* MnS3 [Pnnm]: DFT-PBE E_f -0.35 eV/atom
* K3CrO8 [I-42m]: DFT-PBE largest site-resolved magnetic moment 0.95 Bohr magnetons, saturation magnetization 0.00 T, lowest energy among non-FM spin configurations, referenced to FM 0.0 meV per magnetic atom
* Fe2O3 [I-4m2]: DFT-PBE E_f -1.15 eV/atom; vs experiment: Fe2O3 (trigonal, R-3c): formation enthalpy = -824 kJ/mol, or -1.71 eV/atom
* MnUO4 [Imma]: r2SCAN+U+rVV10 E_f -2.95 eV/atom
* Rb2AsTe3 [P-1]: r2SCAN+rVV10 E_f -0.66 eV/atom
* PtCOCl2 [P-1]: r2SCAN+rVV10 cell volume per atom 20.9 A^3/atom; vs experiment: PtCOCl2 (P42/m): volume = 22.04 Å³/atom (diffraction)
* WFeB [Pnma]: r2SCAN with spin-orbit coupling, self-consistent MCA constant K from self-consistent r2SCAN calculations 3.66 MJ/m³, self-consistent r2SCAN magnetic anisotropy energy per magnetic atom 0.716 meV
* KZn4SbAs2 [R-3m]: DFT (r2SCAN) E_f -0.33 eV/atom
* Sr2CuZn2As3 [P63/mmc]: hybrid DFT (HSE06) E_f -0.85 eV/atom
* Mg5Ag [P-6m2]: DFT (r2SCAN) cell volume per atom 21.1 A^3/atom
* Cs2K3AgAs2 [R3m]: r2SCAN+rVV10 E_f -0.48 eV/atom
* KNaPdTe2 [Pmmn]: DFT (r2SCAN) mass per unit volume 4.69 g/cm3, formation energy with respect to competing phases 28 meV atom⁻¹